Computed values

| Compound | Space group | Case | Functional | Average volume per atom [Å³ per atom] | lab value |
|---|---|---|---|---|---|
| In7P2As3Sb2 | Cm | - | r2SCAN | 29 | - |
| rock-salt GaTe | - | under 2 GPa | HISS | 24 | GaTe (C2/m) at ambient pressure: volume 29.94 Å³/atom (diffraction) |